Computed values

| Crystal | Symmetry | System | Functional | Result | measured |
|---|---|---|---|---|---|
| monoclinic AuAlS₂ | C2/c, monoclinic | (001) biaxial strain, ε = -1.5% | HSE06 | calculated E_g^dir 2.058 eV | - |
| monoclinic LiAg₂Al₃O₆ | C2/m, monoclinic | using the LiAg₂Ga₃O₆ cell parameters | DSH | calculated E_g^dir 4.116 eV | - |
| orthorhombic KLi₂As | Pmmn, orthorhombic | - | TASK | calculated E_g^dir 2.575 eV | - |
| cubic AlSb | F4̄3m, cubic | (110) biaxial strain, ε = +0.75% | DD-PBE0 | calculated E_g^dir 1.861 eV | AlSb (F-43m): smallest direct gap 2.22 eV (single crystal, 300 K, p-type, electroreflectance) |
| trigonal Mg₃STe₂ | P3̄m1, trigonal | - | HISS | calculated E_g^dir 2.429 eV | - |
| rhombohedral InAlSe₃ | R32, rhombohedral | using the InAlS₃ cell parameters | TPSS | calculated E_g^dir 1.631 eV | - |
| Mg3BeAs2O | P4/mmm | - | TASK | calculated E_g^dir 0.797 eV | - |
| monoclinic HgZnCdSe₃ | Cc, monoclinic | -1% [010] uniaxial strain | TPSSh | calculated E_g^dir 0.969 eV | - |
| Pb5S2Se3 | I4/mmm | +3% biaxial strain in the (001) plane, other dimensions held | GW (G0W0 from HSE06) | calculated E_g^dir 0.942 eV | - |
| Cs2LiInF6 | P-3m1 | - | DSH | calculated E_g^dir 11.57 eV | - |
| monoclinic Mg₂BeS₃ | Cc, monoclinic | - | PBEsol0 | calculated E_g^dir 5.182 eV | - |
| monoclinic Ge₃Si₆C | Cm, monoclinic | +3% [001] uniaxial strain, lateral dimensions fixed | HSE06 | calculated E_g^dir 0.984 eV; total energy per atom referenced to zero strain 11.43 meV atom⁻¹; uniaxial stress (tension positive) 6.373 GPa | - |
| cubic Sr₆SnGeNF | F4̄3m, cubic | - | r2SCAN0 | calculated E_g^dir 1.145 eV | - |
| clausthalite (PbSe) | - | - | MN12-SX | calculated E_g^dir 1.134 eV | smallest direct gap 0.29 eV (rocksalt, 300 K) |
| orthorhombic CsTlCaBrI₃ | Imm2, orthorhombic | - | LDA | calculated E_g^dir 3.230 eV | - |
| trigonal GaBP₂ | P3m1, trigonal | - | sX-LDA | calculated E_g^dir 1.400 eV | - |
| orthorhombic ordered Cd₀.₅Zn₀.₅S | Pmn2₁, orthorhombic | - | HSE06 | calculated E_g^dir 2.591 eV | - |
| La3ScS6 | P3m1 | - | HSE06 | calculated E_g^dir 2.835 eV; hole effective mass (harmonic mean over directions) 0.552 mₑ | - |
| trigonal AgInS₂ | P3m1, trigonal | - | HSE06 | calculated E_g^dir 1.983 eV | AgInS2 (chalcopyrite, I-42d): band gap 1.9 eV |
| cubic perovskite BaSiO3 | Pm-3m | - | HSE06 | calculated E_g^dir 3.325 eV | - |
| trigonal AgTlGeF₆ | P312, trigonal | (0001) biaxial strain, ε = -4.5% | HSE06 | calculated E_g^dir 4.874 eV | - |
| trigonal LiGaSe₂ | P3m1, trigonal | - | r2SCAN | calculated E_g^dir 0.384 eV | LiGaSe2 (Pna21): band gap 3.34 eV (single crystal, 298 K) |
| tetragonal Ba₃PtO₄ | I4/mmm, tetragonal | (001) biaxial strain, ε = +0.5% | HSE06 | calculated E_g^dir 3.058 eV; total energy per atom referenced to zero strain 0.879 meV atom⁻¹; average of the two in-plane principal stresses (tension taken as positive) 1.537 GPa | - |
| Li7O2Cl3 | I4/mmm | on the lattice of Li7O2Br3 | HSE06 | calculated E_g^dir 6.329 eV | - |
| tetragonal Al₂SiS | I4̄2d, tetragonal | +2% [100] uniaxial strain, lateral dimensions fixed | PBE0 | calculated E_g^dir 2.783 eV | - |
| hexagonal LiIBr₂ | P6₃/mmc, hexagonal | +2% [11̄00] uniaxial strain | LDA (VWN) | calculated E_g^dir 0.566 eV | - |
| 2H-AlP | - | - | AM05 | calculated E_g^dir 2.348 eV | AlP (F-43m): smallest direct gap 3.62 eV (experimental value from Madelung's handbook) |
| cubic Be₃HgTe₄ | P4̄3m, cubic | (110) biaxial strain, ε = -1.5% | B3PW91 | calculated E_g^dir 2.055 eV | - |
| trigonal ordered In₀.₂₅Ga₀.₇₅P₀.₇₅As₀.₂₅ | P3m1, trigonal | - | HSE06 | calculated E_g^dir 1.509 eV | - |
| monoclinic ordered Mg₀.₇₅Hg₀.₂₅Te | Pm, monoclinic | using the Cd₃HgTe₄ cell parameters | GW (G0W0 from PBEsol) | calculated E_g^dir 1.787 eV | - |
| rhombohedral BaPbF₆ | R3̄, rhombohedral | - | HSE12s | calculated E_g^dir 6.007 eV | - |
| hexagonal CsIrTe₂ | P6₃/mmc, hexagonal | - | PBEsol | calculated E_g^dir 0.879 eV | - |